Calculated properties

HLE17 run on Ba2PtAl2 (R-3m) finished: theoretical band-gap energy = 0.00 eV
PBEsol+D4 run on NaCl-type americium phosphide (110) surface, 11.9 Å film finished: theoretical band-gap energy = 0.00 eV
HSE run on tetragonal Zr-Ni-In compound ZrNi₂In₅ (100) surface (I4/mmm), 8.6 Å film finished: theoretical band-gap energy = 0.00 eV
HSE run on cubic Cs₂SiH₆ (110) surface (Fm3̄m), 11.8 Å film finished: theoretical band-gap energy = 3.29 eV
vdW-DF3-opt2 run on GaBN2 (Amm2) finished: theoretical band-gap energy = 2.64 eV
HISS+SOC run on orthorhombic barium trisulfide (010) surface (Aea2), 8.6 Å film finished: theoretical band-gap energy = 3.08 eV; vs experiment: BaS3 (P-421m): band gap 2.51 eV (nanostructure, diffuse reflectance)
HSE run on Ti2RuSi2 (P4/mbm) finished: theoretical band-gap energy = 0.00 eV
GW (G0W0@r2SCAN) run on monoclinic SnPt₃S₈ (tin platinum sulfide) (P2/m) finished: theoretical band-gap energy = 2.01 eV